We ran DFT-r2SCAN on Ni2Co (C2/c) and found that its mean atomic volume is 10.6 Å³/atom.

We ran r2SCAN+rVV10 on C24H24Cl6Cu2N4O8 (P-1) and found that its mean atomic volume is 11.0 Å³/atom.

When BiHfZrO6 (Cmm2) is calculated with DFT-r2SCAN, the mean atomic volume is 13.5 Å³/atom.

When Pt3CoY2Ge4 (P-4m2) is calculated with DFT-r2SCAN, the mean atomic volume is 17.9 Å³/atom.

We ran r2SCAN+rVV10 on EuFrI3 (Cmcm) and found that its mean atomic volume is 46.4 Å³/atom.

When IrZrBiO6 (P-31c) is calculated with DFT-r2SCAN, the mean atomic volume is 13.5 Å³/atom.

When Ni2Y4C5 (Pmm2) is calculated with DFT-r2SCAN, the mean atomic volume is 14.2 Å³/atom.

We ran DFT-r2SCAN on MoPd2O6 (P42/mnm) and found that its mean atomic volume is 11.2 Å³/atom.

We ran r2SCAN+rVV10 on PdCr3Te8 (R-3m) and found that its mean atomic volume is 26.6 Å³/atom.

When AlCu (Pmmn) is calculated with DFT-r2SCAN, the mean atomic volume is 13.2 Å³/atom. Measurements on AlCu (C2/m) find a volume of 14.03 Å³/atom (diffraction).

We ran r2SCAN+rVV10 on YbSe4Cl6 (P-1) and found that its mean atomic volume is 28.0 Å³/atom.

When Au4Ba3As4 (C2/m) is calculated with r2SCAN+rVV10, the mean atomic volume is 25.3 Å³/atom.